Computed values

| Crystal | Symmetry | lab value | Method | Remark | Result |
|---|---|---|---|---|---|
| NaCaPtSn | F-43m | - | r2SCAN | - | E_f -0.61 eV atom⁻¹ |
| Li2BaGe | Pmmn | - | PBE | - | density 3.67 g/cm^3; ΔE vs. competing phases -17 meV atom⁻¹; cohesive energy 2.62 eV atom⁻¹; electronic DOS g(E_F) 0.12 per eV per atom |
| PtTl2 | I4/mcm | - | PBE | - | density 14.28 g/cm^3; ΔE vs. competing phases 13 meV atom⁻¹; cohesive energy 3.24 eV atom⁻¹; electronic DOS g(E_F) 0.38 per eV per atom |
| MoS2 grown at 1100 °C (anion share 0.3) with Ti at a doping level of 10^20.5 cm⁻³ | - | - | Our DFT code (r2SCAN) | - | base-10 logarithm of the hole concentration per cm³ 19.30; log10 of the compensating charge density in e/cm³ 19.73; supersaturation of the dopant 0.707 eV |
| YFeRhSi2 | I-4m2 | - | r2SCAN+rVV10 | - | average volume per atom 15.4 Å^3/atom |
| boron-doped silicon grown at 1100 °C with a dopant concentration of 10^19.2 cm⁻³ | - | - | VASP (PBEsol with hybrid band edges) | - | base-10 logarithm of the hole concentration per cm³ 19.20; log10 of the compensating charge density in e/cm³ 12.35; base-10 logarithm of the equilibrium solubility in cm⁻³ 19.78; supersaturation of the dopant -0.272 eV |
| Os3IrB4 | Pmm2 | - | r2SCAN | - | density 16.09 g/cm^3; cohesive energy 7.27 eV atom⁻¹; electronic DOS g(E_F) 0.256 per eV per atom |
| CsRh2AsP | I4mm | - | PBE | - | E_f -0.70 eV atom⁻¹ |
| Mn2OF2 | P-3m1 | - | r2SCAN+rVV10 | - | E_f -2.44 eV atom⁻¹ |
| ThPt5 | P6/mmm | - | r2SCAN+rVV10 | - | average volume per atom 18.2 Å^3/atom |
| BaRhIn3 | Pm-3m | - | r2SCAN | - | E_f -0.52 eV atom⁻¹ |
| chalcopyrite CuAlS2 | - | volume 18.38 Å³/atom (diffraction) | r2SCAN | - | average volume per atom 18.4 Å^3/atom |
| AlSb on Ge5Sn3 (ε = +0.3%) with cation-first stacking | - | - | PBEsol | - | magnitude of ε_barrier 2.28 % |
| spinel Y2MgTe4 | - | - | r2SCAN+rVV10 | - | average volume per atom 34.7 Å^3/atom |
| KEuO2 | R-3m | - | a learned potential, on slabs that it relaxed and DFT didn't | - | Wulff-averaged surface energy from slabs optimized by a machine learning interatomic potential without DFT relaxation 0.67 J/m²; Wulff area fraction of the main facet family from slabs relaxed with a machine-learning potential but not with DFT 87 %; flatness of the equilibrium crystal shape from slabs relaxed with a machine-learning potential rather than DFT 1.07; Wulff shape elongation (MLIP-relaxed slabs, no DFT relaxation) 1; ECS sphericity from MLFF-relaxed slabs without DFT relaxation 0.84 |
| GaAs, doped with 10^20.7 cm⁻³ Be and 10^18.2 cm⁻³ Te, grown at 900 °C with anion share 0.77 | - | - | VASP (PBEsol) | in holes, at the solubility limit | doping limit in cm⁻³ (log10) 20.84 |